Calculated properties

Task: estimate the DFT (PBEsol) result for copper antimony disulfide (CuSbS₂) (Pnma).
Answer: cell length a 6.011 angstrom, b-axis lattice constant 3.765 angstrom, length of lattice vector c 14.14 angstrom, crystal density 5.177 g/cc, average distance from each atom to its closest neighbor 2.321 angstrom and shortest S nearest-neighbour distance 2.258 angstrom
Measurements on it find a = 6.021, b = 3.802, c = 14.501 Å (orthorhombic chalcostibite, powder XRD, on the paper's own axes) and a density of 4.95 g/cm³ (chalcostibite, natural mineral).

Task: estimate the DFT (PBE) result for Sc₄InAl₃N₈ (C2/m) (ε_[100] = +1%, uniaxial).
Answer: cell length a 13.82 angstrom, b-axis lattice constant 3.070 angstrom, length of lattice vector c 10.31 angstrom, crystal density 4.755 g/cc, average distance from each atom to its closest neighbor 2.130 angstrom and shortest Al nearest-neighbour distance 2.053 angstrom

Task: estimate the DFT (PBEsol) result for Ba₂HgGa₂O₆ (R3̄m).
Answer: cell length a 5.960 angstrom, length of lattice vector c 18.20 angstrom, crystal density 6.324 g/cc and average distance from each atom to its closest neighbor 1.998 angstrom

Q: What does DFT (PBEsol) give for diamond (carbon)?
A: The cell length a is 3.557 angstrom, the crystal density is 3.546 g/cc and the average distance from each atom to its closest neighbor is 1.540 angstrom.
Measurements on it find a = 3.567 Å (diamond, 300 K) and a density of 3.515 g/cm³ (diamond, 298 K).

Task: estimate the rVV10 result for Pb₂SnTiS₆ (Pmm2).
Answer: cell length a 4.528 angstrom, b-axis lattice constant 9.730 angstrom, length of lattice vector c 5.953 angstrom, crystal density 4.896 g/cc, average distance from each atom to its closest neighbor 2.482 angstrom and closest interatomic contact involving lead 2.913 angstrom

Task: estimate the DFT (PBE) result for GeSi3 (C2/m) (-0.75% uniaxial strain along [100]).
Answer: cell length a 12.90 angstrom, b-axis lattice constant 3.924 angstrom, length of lattice vector c 6.793 angstrom, crystal density 3.077 g/cc, average distance from each atom to its closest neighbor 2.380 angstrom and shortest Ge nearest-neighbour distance 2.408 angstrom

Q: What does DFT (PBEsol) give for ThNi2Si2 (I4/mmm)?
A: The cell length a is 4.051 angstrom, the length of lattice vector c is 9.432 angstrom, the crystal density is 8.702 g/cc and the average distance from each atom to its closest neighbor is 2.476 angstrom.
In the lab, it shows a = 4.076, c = 9.551 Å (diffraction) and a density of 8.49 g/cm³ (ThCr2Si2 type, X-ray density, X-ray diffraction).

Task: estimate the DFT (r2SCAN) result for Ge₂PbC₃ (P3m1) (ε_[0001] = -0.75%, uniaxial).
Answer: cell length a 3.399 angstrom, length of lattice vector c 8.603 angstrom, crystal density 7.495 g/cc, average distance from each atom to its closest neighbor 1.907 angstrom, shortest Ge nearest-neighbour distance 2.056 angstrom and longest Ge bond length in the first coordination shell 2.083 angstrom

Q: What does DFT (PBE) give for Sc2RuBiO6 (R3) (+1.5% biaxial strain in the (0001) plane)?
A: The cell length a is 5.560 angstrom, the length of lattice vector c is 14.47 angstrom, the crystal density is 6.378 g/cc, the average distance from each atom to its closest neighbor is 2.093 angstrom, the shortest Sc nearest-neighbour distance is 2.076 angstrom and the longest Sc bond length in the first coordination shell is 2.254 angstrom.

Task: estimate the PBE+D3(BJ) result for WMoN₂Br₂ (P6̄m2).
Answer: cell length a 3.033 angstrom, length of lattice vector c 10.91 angstrom, crystal density 8.933 g/cc and average distance from each atom to its closest neighbor 2.356 angstrom

Q: What does DFT (PBEsol) give for Ge5S2Se3 (Immm) (at 1 GPa)?
A: The cell length a is 3.846 angstrom, the b-axis lattice constant is 5.448 angstrom, the length of lattice vector c is 19.24 angstrom, the crystal density is 5.471 g/cc, the average distance from each atom to its closest neighbor is 2.698 angstrom and the shortest S nearest-neighbour distance is 2.665 angstrom.

Task: estimate the DFT (PBEsol) result for Na₂AlBC₂ (P6̄m2) (at p = 6 GPa).
Answer: cell length a 3.124 angstrom, length of lattice vector c 8.265 angstrom, crystal density 2.563 g/cc, average distance from each atom to its closest neighbor 2.088 angstrom, shortest C nearest-neighbour distance 1.803 angstrom and longest C bond length in the first coordination shell 1.803 angstrom

Task: estimate the DFT (PBEsol) result for NbMnPb₂Si₂ (C2/m).
Answer: cell length a 8.963 angstrom, b-axis lattice constant 3.563 angstrom, length of lattice vector c 7.485 angstrom, crystal density 9.023 g/cc, average distance from each atom to its closest neighbor 2.698 angstrom and interaxial angle β in the conventional cell 107.8 degrees

Q: What does DFT (r2SCAN) give for VWN₂ (Imm2) (ε_[100] = -3%, uniaxial)?
A: The cell length a is 2.733 angstrom, the b-axis lattice constant is 5.533 angstrom, the length of lattice vector c is 4.894 angstrom, the crystal density is 11.79 g/cc, the average distance from each atom to its closest neighbor is 2.111 angstrom and the shortest N nearest-neighbour distance is 2.111 angstrom.

Q: What does DFT (PBEsol) give for K3TaBi2O9 (P4/mmm)?
A: The cell length a is 4.124 angstrom, the length of lattice vector c is 12.40 angstrom, the crystal density is 6.771 g/cc and the average distance from each atom to its closest neighbor is 2.208 angstrom.

Q: What does DFT (r2SCAN) give for HfZr₂N₃ (P3̄m1)?
A: The cell length a is 3.223 angstrom, the length of lattice vector c is 15.86 angstrom, the crystal density is 9.384 g/cc, the average distance from each atom to its closest neighbor is 2.264 angstrom, the shortest Hf nearest-neighbour distance is 2.234 angstrom and the longest Hf bond length in the first coordination shell is 2.246 angstrom.